Calculated properties

With r2SCAN, we obtain for Ca$_{2}$GePd$_{2}$ (P4/mbm, #127) a formation energy of -0.62 eV/atom.

With PBE, we obtain for InLi$_{2}$Sn (F$\bar{4}$3m, #216) a formation energy of -0.20 eV/atom.

Calculations on Sc$_{2}$Se$_{4}$Zn (Pnma, #62) with r2SCAN yield a formation energy of -1.61 eV/atom.

Calculations on Al$_{4}$Ca$_{3}$Si$_{2}$ (P$\bar{3}$m1, #164) with PBE yield a formation energy of -0.31 eV/atom.

Calculations on Cl$_{2}$Mn (P4$_{2}$/mnm, #136) with r²SCAN+rVV10 yield a formation energy of -1.66 eV/atom. When Cl2Mn (hexagonal, R-3m) is measured, the formation enthalpy is -481.3 kJ/mol, or -1.663 eV/atom.

Calculations on B$_{2}$K$_{3}$O$_{12}$Ta$_{3}$ (P$\bar{6}$2m, #189) with r2SCAN yield a formation energy of -2.87 eV/atom.

Calculations on Al$_{2}$Ir$_{3}$Zn (P4/mmm, #123) with r2SCAN yield a formation energy of -0.83 eV/atom.

Calculations on Br$_{3}$CrIn (C2/c, #15) with r²SCAN+rVV10 yield a formation energy of -0.87 eV/atom.

With r²SCAN+rVV10, we obtain for ClN$_{4}$Rb (P$\bar{4}$m2, #115) a formation energy of -0.73 eV/atom.

With r²SCAN+rVV10, we obtain for F$_{4}$Pt (Fdd2, #43) a formation energy of -1.46 eV/atom. When it is measured, the formation enthalpy is -681.2 kJ/mol (at 298 K, by solution calorimetry).

With r²SCAN+rVV10, we obtain for CsPbSb (Cmc21) a formation energy of -0.47 eV/atom.

With r2SCAN, we obtain for CuNi$_{3}$ (Pm$\bar{3}$m, #221) a formation energy of 0.05 eV/atom.

With r2SCAN, we obtain for K$_{3}$O$_{12}$Sc$_{2}$V$_{3}$ (C2/c, #15) a formation energy of -2.89 eV/atom.

With r²SCAN+rVV10, we obtain for BrCl$_{5}$K$_{2}$ (P2$_{1}$/m, #11) a formation energy of -1.27 eV/atom.

With r²SCAN+rVV10, we obtain for F$_{8}$PbPt (R$\bar{3}$, #148) (treated as non-magnetic) a formation energy of -1.75 eV/atom.

With r2SCAN, we obtain for LaO$_{4}$RbTi (P4/nmm, #129) a formation energy of -3.23 eV/atom.